{"compound": "Ir₂S₃", "space_group": "Pbcn, orthorhombic", "system": "wavelength: 940, thickness: 600, diameter: 5, bias: 1.2, gap: G0W0, bands: hse06", "method": "AMSET (on HSE06's bands)", "μn (photodiode) [cm² V⁻¹ s⁻¹]": 201.9, "mobility μp of holes in the photodiode material [cm² V⁻¹ s⁻¹]": 339.7}
{"compound": "Be₃ZnO₄", "space_group": "I-42m, tetragonal", "method": "r2SCAN", "volume [Å^3/atom]": 8.0}
{"compound": "Ho₂LaS₄", "space_group": "Cmcm, orthorhombic", "method": "r2SCAN", "calculated density [g/cm3]": 5.98, "energy relative to competing phases [meV/atom]": 10, "Fermi-level density of states [per eV per atom]": 0.23}
{"compound": "CoW₂B₂", "space_group": "Immm, orthorhombic", "method": "Eliashberg theory (on r2SCAN's linear response, with PBEsol's spin-orbit correction)", "Sommerfeld constant from r2SCAN with any spin-orbit coupling correction included [mJ/(mol K²)]": 8.19, "anisotropic Migdal–Eliashberg critical temperature Tc (r²SCAN, SOC-corrected where applicable) [K]": 0.3, "electron-phonon coupling constant": 0.34, "isotropic Eliashberg Tc (r2SCAN, SOC-corrected where applicable) [K]": 0.1, "clean-limit λL (r2SCAN, SOC-corrected where applicable) [nm]": 55, "intrinsic coherence length ξ0 (r²SCAN, SOC-corrected where applicable) [nm]": 2957}
{"compound": "CdBi₄Te₇", "space_group": "P-3m1, trigonal", "method": "perturbation theory (r2SCAN)", "high-frequency dielectric constant used as input to AMSET": 22.0}
{"compound": "Ca2Ni7P4", "space_group": "Pmn21", "method": "r2SCAN", "⟨ε2^inter⟩ (λ = 800–2500 nm)": 37.5, "mean absorption cross section per unit volume of a small sphere in water at wavelengths from 700 to 1350 nm [μm² per μm³]": 6.0, "mean absorption cross section per unit volume of a small sphere in water at wavelengths from 400 to 700 nm [μm² per μm³]": 22.6}
{"compound": "Ni₃Ca₂O₈", "space_group": "C2/m, monoclinic", "system": "(31-1) surface plane, spin-unpolarized", "method": "r2SCAN+U", "IP [eV]": 6.14}
{"compound": "TiS", "space_group": "P-6m2, hexagonal", "system": "(11-22) surface plane", "method": "r2SCAN", "surface energy [J/m2]": 1.62}
{"compound": "Nb₆Mg₃O₁₁", "space_group": "P-3m1, trigonal", "method": "r2SCAN", "clamped-ion permittivity ε∞ computed with the r2SCAN functional": 6.80}
{"compound": "α-Ga₂O₃", "method": "r2SCAN", "bulk modulus B0 [GPa]": 235, "experiment": "bulk modulus = 220 GPa (powder, synchrotron X-ray diffraction in a diamond-anvil cell)"}
{"compound": "27R-SiC", "space_group": "R3m, rhombohedral", "method": "r2SCAN", "calculated density [g/cm3]": 3.22, "energy relative to competing phases [meV/atom]": -299, "cohesive energy of the solid [eV atom⁻¹]": 6.44, "experiment": "density = 3.21 g/cm³ (27R); SiC (phase not stated): cohesive energy = 1230 kJ/mol, or 6.374 eV per atom (enthalpy of atomization)"}
{"compound": "GaSb3O6", "space_group": "Cmc21", "method": "r2SCANh", "volume [Å^3/atom]": 16.0}